Calculated properties

According to PBEsol, AlTlNa2Cl6 (P4/mmm, No. 123) has an a of 5.390 Å, a unit-cell parameter c of 10.26 Å, a density of 2.729 g/cm³ and an average nearest-neighbor distance ⟨d_NN⟩ of 2.654 Å.
At the PBEsol level, GaBaBO3F2 (P6_3/m, No. 176) shows an a of 4.880 Å, a unit-cell parameter c of 9.484 Å, a density of 5.160 g/cm³ and an average nearest-neighbor distance ⟨d_NN⟩ of 1.770 Å. When it is measured, a = 4.907, c = 9.62 Å (single crystal, single-crystal X-ray diffraction).
According to PBE, ZnAg6Si (Pmm2, No. 25) has an a of 2.950 Å, a b-axis lattice constant of 9.141 Å, a unit-cell parameter c of 5.074 Å, a density of 8.988 g/cm³, an average nearest-neighbor distance ⟨d_NN⟩ of 2.784 Å and a distance from zinc to the closest atom in its first coordination shell of 2.745 Å.
At the PBEsol level, Bi-IV (Cmce) (+1.5% biaxial strain in the (100) plane) shows an a of 11.05 Å, a b-axis lattice constant of 6.713 Å, a unit-cell parameter c of 6.721 Å, a density of 11.14 g/cm³, an average nearest-neighbor distance ⟨d_NN⟩ of 3.311 Å and a distance from bismuth to the closest atom in its first coordination shell of 3.257 Å. Experimentally, Bi (Cmce) has a = 4.53, c = 4.87 Å (film, 1 layer, 295 K, STM, on the paper's own axes). Experimentally, unstrained Bi (R-3m) has a density of 9.78 g/cm³ (printed as specific gravity).
At the PBEsol level, SnNiCu2 (F-43m, No. 216) shows an a of 5.970 Å, a density of 9.507 g/cm³ and an average nearest-neighbor distance ⟨d_NN⟩ of 2.585 Å.
At the PBEsol level, Ti2Zr2HfN5 (R3m, No. 160) (biaxially strained by +1.5% in the (0001) plane) shows an a of 3.166 Å, a unit-cell parameter c of 37.74 Å, a density of 8.008 g/cm³, an average nearest-neighbor distance ⟨d_NN⟩ of 2.205 Å, a distance from nitrogen to the closest atom in its first coordination shell of 2.148 Å and a d_max from N to its first coordination shell of 2.292 Å.
According to PBEsol, a nanosheet of arsenious sulfide (+2% in-plane uniaxial strain perpendicular to the shortest lattice vector) has an a of 4.049 Å, a b-axis lattice constant of 11.62 Å, an average nearest-neighbor distance ⟨d_NN⟩ of 2.272 Å, a distance between the outermost atomic planes of 2.707 Å, a distance from sulfur to the closest atom in its first coordination shell of 2.260 Å and a d_max from S to its first coordination shell of 2.322 Å.
According to PBE, tetragonal tungsten silicide (I4/mmm, No. 139) has an a of 3.231 Å, a unit-cell parameter c of 7.878 Å, a density of 9.691 g/cm³, an average nearest-neighbor distance ⟨d_NN⟩ of 2.616 Å, a distance from tungsten to the closest atom in its first coordination shell of 2.631 Å and a d_max from W to its first coordination shell of 2.634 Å. Experimentally, WSi2 (I4/mmm) has a = 3.212, c = 7.88 Å (tetragonal) and a density of 9.9 g/cm³ (300 K).
At the PBEsol level, InGa2P3 (Imm2) (at 4 GPa) shows an a of 3.874 Å, a b-axis lattice constant of 11.65 Å, a unit-cell parameter c of 5.512 Å, a density of 4.634 g/cm³, an average nearest-neighbor distance ⟨d_NN⟩ of 2.345 Å and a distance from gallium to the closest atom in its first coordination shell of 2.317 Å.
According to r2SCAN, Zn9Cd (Amm2, No. 38) (P = 2.5 GPa) has an a of 4.415 Å, a b-axis lattice constant of 2.751 Å, a unit-cell parameter c of 23.98 Å, a density of 7.992 g/cm³, an average nearest-neighbor distance ⟨d_NN⟩ of 2.685 Å and a distance from cadmium to the closest atom in its first coordination shell of 2.751 Å.
At the PBE level, WSiC2 (P6_3mc, No. 186) shows an a of 3.106 Å, a unit-cell parameter c of 11.28 Å, a density of 8.318 g/cm³, an average nearest-neighbor distance ⟨d_NN⟩ of 1.943 Å, a distance from tungsten to the closest atom in its first coordination shell of 2.044 Å and a d_max from W to its first coordination shell of 2.123 Å.
According to PBE, GaInNAs (R3m, No. 160) has an a of 3.716 Å, a unit-cell parameter c of 19.85 Å, a density of 5.738 g/cm³ and an average nearest-neighbor distance ⟨d_NN⟩ of 2.276 Å.
At the PBEsol level, Co2ZrSi2 (I4/mmm) (+1% biaxial strain in the (001) plane) shows an a of 3.746 Å, a unit-cell parameter c of 9.531 Å, a density of 6.585 g/cm³, an average nearest-neighbor distance ⟨d_NN⟩ of 2.365 Å, a distance from zirconium to the closest atom in its first coordination shell of 2.895 Å and a d_max from Zr to its first coordination shell of 3.031 Å.
According to rev-vdW-DF2, Bi4SnTe7 (P-3m1, No. 164) (biaxially strained by +1.2% in the (0001) plane) has an a of 4.492 Å, a unit-cell parameter c of 23.81 Å, a density of 7.376 g/cm³, an average nearest-neighbor distance ⟨d_NN⟩ of 3.137 Å, a distance from tin to the closest atom in its first coordination shell of 3.184 Å and a d_max from Sn to its first coordination shell of 3.184 Å. Measurements on unstrained Bi4SnTe7 (P-3m1) find a = 4.4, c = 23.981 Å (powder, X-ray diffraction).
At the PBEsol level, ditantalum pentoxide (Pmm2, No. 25) (-3.6% uniaxial strain parallel to [010]) shows an a of 3.828 Å, a b-axis lattice constant of 7.043 Å, a unit-cell parameter c of 6.281 Å, a density of 8.667 g/cm³, an average nearest-neighbor distance ⟨d_NN⟩ of 1.929 Å and a distance from oxygen to the closest atom in its first coordination shell of 1.923 Å. Experiment gives unstrained Ta2O5 (orthorhombic) a density of 8 g/cm³.
At the PBEsol level, CoAl (R-3m) shows an a of 2.682 Å, a unit-cell parameter c of 11.50 Å, a density of 5.971 g/cm³, an average nearest-neighbor distance ⟨d_NN⟩ of 2.465 Å, a distance from aluminum to the closest atom in its first coordination shell of 2.465 Å and a d_max from Al to its first coordination shell of 2.682 Å. As measured, CoAl (Pm-3m) has a density of 6.1 g/cm³.
At the PBEsol level, wurtzite indium monoarsenide (P6_3mc, No. 186) (biaxially strained by +1% in the (11-20) plane) shows an a of 4.322 Å, a unit-cell parameter c of 7.133 Å, a density of 5.510 g/cm³, an average nearest-neighbor distance ⟨d_NN⟩ of 2.642 Å, a distance from arsenic to the closest atom in its first coordination shell of 2.642 Å and a d_max from As to its first coordination shell of 2.661 Å. Measurements on unstrained InAs (F-43m) find a density of 5.67 g/cm³. Measurements on unstrained InAs (wurtzite, P63mc) find a = 4.274 Å.
According to PBEsol, Ni6PtFe (P4/mmm, No. 123) has an a of 3.550 Å, a unit-cell parameter c of 7.066 Å, a density of 11.25 g/cm³, an average nearest-neighbor distance ⟨d_NN⟩ of 2.465 Å, a distance from platinum to the closest atom in its first coordination shell of 2.510 Å and a d_max from Pt to its first coordination shell of 2.559 Å.
At the PBE level, FeTm4Mg (F-43m, No. 216) shows an a of 13.37 Å.
At the PBE+U level, FeMnCu2O4 (C2/c, No. 15) shows an a of 8.278 Å, a b-axis lattice constant of 8.290 Å, a unit-cell parameter c of 6.497 Å and an angle β between the conventional lattice vectors a and c of 129.4 deg.
At the PBEsol level, La2TiRuO6 (P4/mmm) shows an a of 3.946 Å, a unit-cell parameter c of 7.718 Å, a density of 7.224 g/cm³ and an average nearest-neighbor distance ⟨d_NN⟩ of 2.089 Å.
According to PBEsol, In5P3As2 (R3m) (at 3 GPa) has an a of 4.152 Å, a unit-cell parameter c of 50.88 Å, a density of 5.357 g/cm³, an average nearest-neighbor distance ⟨d_NN⟩ of 2.526 Å, a distance from arsenic to the closest atom in its first coordination shell of 2.569 Å and a d_max from As to its first coordination shell of 2.591 Å.
According to PBE, rock-salt hafnium(IV) carbide has an a of 4.657 Å, a density of 12.53 g/cm³, an average nearest-neighbor distance ⟨d_NN⟩ of 2.328 Å, a distance from carbon to the closest atom in its first coordination shell of 2.328 Å and a d_max from C to its first coordination shell of 2.328 Å. As measured, HfC (Fm-3m) has a = 4.64 Å and a density of 12.67 g/cm³ (fcc).
According to PBEsol, Co2Fe5 (Fmmm, No. 69) (biaxially strained by +0.8% in the (001) plane) has an a of 2.811 Å, a b-axis lattice constant of 3.993 Å, a unit-cell parameter c of 27.57 Å, a density of 8.523 g/cm³, an average nearest-neighbor distance ⟨d_NN⟩ of 2.413 Å and a distance from iron to the closest atom in its first coordination shell of 2.408 Å.